DFT results

Formula  Space group  Case  Functional  Remark  Result  experiment
Sr5Al9  R-3m, no. 166  neutral V_Al (11-fold site), supercell of 28 atoms  GGA-PBE  -  mean radial displacement of the defect's first coordination shell (positive outward) 0.013 Å; largest atomic shift in the host crystal 0.199 Å  -
Sb2SeTe2  R3m, no. 160  2D sheet, 1 ML  HSE06@PBE  -  calculated band gap 1.18 eV  bulk Sb2SeTe2 (alloy, R-3m): band gap = 0.38 eV (4.2 K, infrared transmission)
Al2GaB3N3P3  P-62m, no. 189  -  vdW-DF-cx  -  calculated electronic gap between occupied and empty levels 0.182 eV  -
NbMoSSe3  P3m1, no. 156  Cl_S (next to 3 Nb), site fraction 1/6  r2SCAN+D3(BJ)  -  substitution energy E_sub -0.70 eV  -
Zr2AlN (10-10)  P63/mmc, no. 194  slab thickness = 11.2 Å  GGA-PBEsol  -  density of states N(E) averaged over approximately EF ± 0.2 eV 0.665 states/eV per atom  -
Ga3PAs2 (11-20)  P3m1, no. 156  slab thickness = 7.9 Å  PBE0@PBE  -  E_vac − E_VBM 5.83 eV  -
ferroelectric LiTaO3  R3c, no. 161  -  GGA-PBEsol  -  calculated band gap 3.70 eV  band gap = 4.5 eV (UV absorption edge)
Y2GaSc9N12  C2/m, no. 12  -  GGA-PBE  doubtful: the gap is so narrow that the bands may be inverted  electron effective mass m* 0.22 m0  -
rock-salt HfC  Fm-3m  Nb substituting for Hf, 6.25% Nb  LDA  -  density of states N(E) averaged over approximately EF ± 0.4 eV 0.158 states/eV per atom  -
Ge4ZrNbTi2O16  I222, no. 23  -  r²SCAN  doubtful  density of states N(E) averaged over approximately EF ± 0.4 eV 0.153 states/eV per atom; spin polarization P close to the Fermi level 67.42 %  -
rutile-type ZrO2  P42/mnm  (001) surface, 6.5 Å film  GGA-PBEsol  -  calculated Eg^dir 4.027 eV  bulk ZrO2 (monoclinic, P21/c): smallest direct gap = 5.3 eV (electron energy loss spectroscopy)
SrAl2Si2 (11-20)  P-3m1, no. 164  slab thickness = 8.4 Å  GGA-PBE  -  surface energy per unit area 0.76 J m⁻²  -